At the DFT-HSE06 level, orthorhombic PdCd3 (Fmmm, No. 69) shows a V/N of 19 Å³ per atom. According to SG4, hexagonal TiNbGaC (P63mc, No. 186) has a V/N of 14 Å³ per atom. At the PET-OMAD-S (machine-learned potential) level, cubic NaAg3ZrSe4 (P-43m, No. 215) (-2% biaxial strain in the (111) plane) shows a V/N of 27 Å³ per atom. According to GFN1-xTB (tight binding), GaAlP2 (C2/m) has a V/N of 23 Å³ per atom. At the DFT-PBEsol level, tetragonal ZnAl2Se4 (P-42m, No. 111) shows a V/N of 23 Å³ per atom. Experiment gives ZnAl2Se4 (I-4) a volume of 23.58 Å³/atom (diffraction). At the DFT-r2SCAN level, orthorhombic Na2Ag2TiS4 (C222, No. 21) shows a V/N of 24 Å³ per atom. At the DFT-PBEsol level, hexagonal Zr6PtBiSb (P-6, No. 174) shows a V/N of 22 Å³ per atom. At the GFN1-xTB (tight binding) level, orthorhombic In6P2As3Sb (Pmm2, No. 25) shows a V/N of 28 Å³ per atom. At the LAK level, tetragonal Hg2AgInSe4 (I-42m, No. 121) shows a V/N of 31 Å³ per atom. According to DFT-PBEsol, rhombohedral Ge3Sn6C (R3m, No. 160) (at 3 GPa) has a V/N of 26 Å³ per atom. At the SevenNet-l3i5 (machine-learned potential) level, rhombohedral SrCu (R-3m, No. 166) shows a V/N of 31 Å³ per atom. At the rVV10 level, 6H-PbI2 shows a V/N of 43 Å³ per atom. Measurements on it find a volume of 41.84 Å³/atom (diffraction). At the HSE06+D3(BJ) level, orthorhombic CuSiSO2 (Pmc21, No. 26) (remark: doubtful) shows a V/N of 14 Å³ per atom. According to AM05, Ni2ZrGe2 (I4/mmm) has a V/N of 14 Å³ per atom. At the HISS level, tetragonal ordered Hg0.5Zn0.5Te (I-42d, No. 122) (at 1.5 GPa) shows a V/N of 30 Å³ per atom. At the HSEsol level, orthorhombic Co3Cd2B2 (Cmmm, No. 65) shows a V/N of 12 Å³ per atom.